Calculated properties

With HSE06, we obtain for stannite Cu₂S₄SnZn (+2.25% uniaxial strain along [110]) a lattice constant a of 5.487 angstrom, a lattice parameter c of 10.78 angstrom, a mass density of 4.497 g/cm³, a mean NN distance of 2.344 angstrom, a shortest S–neighbor distance in the first coordination shell of 2.328 angstrom and a longest S bond length in the first coordination shell of 2.426 angstrom. In the lab, unstrained Cu2S4SnZn (I-42m) shows a = 5.434, c = 10.856 Å (single crystal, single-crystal diffraction). In the lab, unstrained Cu2S4SnZn (kesterite, I-42m) shows a density of 4.54 g/cm³ (powder, measured density, not X-ray, direct density measurement).